Compound	Symmetry	System	Theory	Volume [Å³ per atom]	expt.
Pb4SnSe5	I4/mmm, No. 139	+1.2% equibiaxial strain in (001)	GFN1-xTB (tight binding)	25.8	-
thortveitite-type indium digermanate	-	at a pressure of 3 GPa	PET-OMat-S (machine-learned potential)	13.2	In2Ge2O7 (C2/m) at ambient pressure: volume = 12.73 Å³/atom (300 K, diffraction)
germanium-I	-	-	GGA-PBEsol	22.8	volume = 22.63 Å³/atom (diffraction)
GaAlAsSb	Pmm2, No. 25	-	GGA-PBE	26.8	-
Hf5ZrCN5	Cm, No. 8	[001] axis strained uniaxially by -2.4%	GGA-PBEsol	11.5	-
hafnium(IV) telluride	P-3m1, No. 164	-	PBE+D3(BJ)	28.5	-
fluorite-type CoSi2	Fm-3m	at 3 GPa	PW91	12.7	CoSi2 (Fm-3m) at ambient pressure: volume = 12.87 Å³/atom (diffraction)
TiTaO4	P-4m2, No. 115	at a pressure of 2.5 GPa	MACE-MPA-0 (machine-learned potential)	10.4	-
cubic europium titanium oxide	-	+1.5% equibiaxial strain in (001)	GGA-PBEsol	11.9	unstrained EuTiO3 (Pm-3m): volume = 11.91 Å³/atom (diffraction)
ScFe6Ge6	P6/mmm, No. 191	-	PET-OMat-S (machine-learned potential)	13.8	volume = 13.66 Å³/atom (diffraction)
Ni3Ag3Sn2	Pm, No. 6	-	MACE-MPA-0 (machine-learned potential)	16.3	-
ZrTaTi2Si4	Pmmm, No. 47	-	PET-OMat-S (machine-learned potential)	16.0	-
Nb2CN	Cmmm, No. 65	Cmmm ordered phase	GGA-PBEsol	10.8	-
Ga2AlNAs2	I-4m2, No. 119	-	r2SCAN meta-GGA	18.5	-
2H-carborundum	P6_3mc, No. 186	-	PBE+D3	10.4	volume = 10.34 Å³/atom (diffraction)
B6N5Sb	R32, No. 155	-	rev-vdW-DF2	10.8	-
Cd2Mg3Se3Te2	R3m	-	MACE-MPA-0 (machine-learned potential)	31.1	-
TiCo	P-6m2	-	GGA-PBEsol	12.9	-
TaTiN2	P-6, No. 174	-	GGA-PBE	11.1	-
MgDy	Pm-3m, No. 221	-	PET-OMat-S (machine-learned potential)	27.0	volume = 27.13 Å³/atom (diffraction)
PtCu5	P-3m1, No. 164	-	EAM (force field)	12.2	-
Pb5SSe2Te2	R3m, No. 160	+2.4% equibiaxial strain in (0001)	PET-OMat-S (machine-learned potential)	32.1	-
SiGeO4	Cmmm, No. 65	[001] axis strained uniaxially by -1.5%	PET-OMAD-S (machine-learned potential)	8.6	-
spinel dicobalt silicate	-	-3% equibiaxial strain in (001)	GGA-PBE	9.4	unstrained Co2SiO4 (Pnma): volume = 10.57 Å³/atom (diffraction)
tetragonal lanthanum oxide chloride	P4/nmm, No. 129	-	CHGNet 0.3.0+D3(BJ) (machine-learned potential)	19.2	volume = 19.46 Å³/atom (diffraction)
InGaAs2	Cm, No. 8	[010] axis strained uniaxially by +0.8%	PET-OMat-S (machine-learned potential)	26.7	-
Ge2N2O	Cmc2_1, No. 36	-0.5% equibiaxial strain in (001)	GGA-PBE	14.2	unstrained Ge2N2O (Cmc21): volume = 13.68 Å³/atom (diffraction)
InAlPAs	Pmm2, No. 25	-1.2% equibiaxial strain in (001)	GGA-PBE	24.6	-
HfIrSi2	Pmma, No. 51	-	GGA-PBE	16.1	-
Ba3SnTi2O9	P4/mmm, No. 123	at a pressure of 8 GPa	rigid-ion Morse (force field)	12.7	-
Nb2MoN3	P-6m2, No. 187	[1-100] axis strained uniaxially by -3%	MACE-MPA-0 (machine-learned potential)	10.5	-
AuInSe2	P3m1, No. 156	-	GGA-PBEsol	27.7	-